Simulation summary

When 1T-ZrS2 (space group P-3m1) is calculated with DFT-PBE, the formation energy from the elements is -1.57 eV/atom. As measured, it has a formation enthalpy of -577.4 kJ/mol (hexagonal, 298 K).
We ran DFT-r2SCAN on CrRhPt2 (space group P3121) and found that its formation energy from the elements is -0.28 eV/atom.
When hexagonal Hf2Li4Se3S3 (space group P-62m) is calculated with DFT-PBE, the formation energy from the elements is -1.37 eV/atom.
When LiTiCl3 (space group R3c) is calculated with r2SCAN+U+rVV10, the formation energy from the elements is -1.93 eV/atom.
We ran DFT-r2SCAN on monoclinic bismuth manganite (space group C2/c) and found that its formation energy from the elements is -1.68 eV/atom.
We ran r2SCAN+rVV10 on cubic SnTiMn2 (space group Fm-3m) and found that its formation energy from the elements is -0.26 eV/atom.
When cubic Pt6CuLiO8 (space group Pm-3) is calculated with DFT-r2SCAN, the formation energy from the elements is -0.67 eV/atom.
When rhombohedral magnesium hafnate (MgHfO3) (space group R-3) is calculated with r2SCAN0, the formation energy from the elements is -3.46 eV/atom.
We ran r2SCAN+U+rVV10 on monoclinic Mn5K2Cl12 (space group C2/m) and found that its formation energy from the elements is -1.75 eV/atom.
When triclinic V7Cs3O16 (space group P1) is calculated with r2SCAN+U, the formation energy from the elements is -2.42 eV/atom.
We ran DFT-r2SCAN on orthorhombic RuCoP (space group Pnma) and found that its formation energy from the elements is -0.49 eV/atom.
We ran r2SCAN+rVV10 on tetragonal MgSmN2S (space group P4/nmm) and found that its formation energy from the elements is -1.36 eV/atom.
We ran rev-vdW-DF2 on tetragonal PdTeI (space group P4_2/mmc) and found that its formation energy from the elements is 0.05 eV/atom.
When hexagonal MnTiAs (space group P-62m) is calculated with r2SCAN+rVV10, the formation energy from the elements is -0.77 eV/atom.
When monoclinic MoSeCl3 (space group C2/c) is calculated with DFT-PBE, the formation energy from the elements is -0.81 eV/atom.
When löllingite (iron diarsenide) is calculated with DFT-r2SCAN, the formation energy from the elements is -0.13 eV/atom. In the lab, it shows a formation enthalpy of -44 kJ/mol (orthorhombic).
We ran DFT-r2SCAN on scheelite-type barium tungstate (space group I4_1/a) and found that its formation energy from the elements is -2.88 eV/atom. In the lab, it shows a formation enthalpy of -407.7 kcal/mol (298 K).
When Pt2BeAl (space group P21) is calculated with DFT-r2SCAN, the formation energy from the elements is -0.84 eV/atom.
When tetragonal lithium iron(III) oxide (LiFeO2) (space group I-42d) is calculated with DFT-PBE, the formation energy from the elements is -1.66 eV/atom. In the lab, LiFeO2 (cubic, Fm-3m) shows a formation enthalpy of -769 kJ/mol, or -1.993 eV/atom (298 K).
We ran r2SCAN+rVV10 on SrMn2P2 (space group P-3m1) and found that its formation energy from the elements is -0.98 eV/atom.
We ran DFT-PBE on HfTiO4 (space group P2/c) and found that its formation energy from the elements is -3.23 eV/atom. Experiment gives HfTiO4 (orthorhombic alpha-PbO2 type, disordered, Pbcn) a formation enthalpy of -3.513 eV/atom (powder, 298 K, oxide-melt solution calorimetry with tabulated oxide enthalpies).
We ran r2SCAN+U on orthorhombic WScO4 (space group Pmc2_1) and found that its formation energy from the elements is -2.83 eV/atom.
We ran DFT-r2SCAN on rhombohedral Fe15Mn2Ce2 (space group R-3m) and found that its formation energy from the elements is 0.06 eV/atom.
When rhombohedral Mn2HgCs3Br9 (space group R3m) is calculated with r2SCAN+U+rVV10, the formation energy from the elements is -1.48 eV/atom.